Q: What does GGA-PBEsol give for the (110) facet of 3C-gallium(III) phosphide (3.9 Å thick)?
A: The ionization energy is 5.63 eV.
In experiments on it, the ionisation energy is 6.01 eV ((110) face).

Task: estimate the WC result for the (11-20) facet of BaNa9 (P-6m2) (5.8 Å thick) (remark: doubtful: it includes the strain energy of another functional's geometry).
Answer: surface energy 0.35 J/m2

Q: What does vdW-DF-C09 give for the (110) surface of Pd (Fm-3m) (21.9 Å film)?
A: The work function is 4.87 eV.
Experimentally, it has a work function of 5.2 eV ((110) face).

Q: What does GGA-PBEsol give for the (010) surface of TiVO4 (Cmmm) (9.9 Å film)?
A: The density of states within about 0.2 eV of the Fermi level is 0.355 states/eV per atom, the spin polarisation near the Fermi level is 99.84 % and the largest spin moment on one atom is 1.342 μB.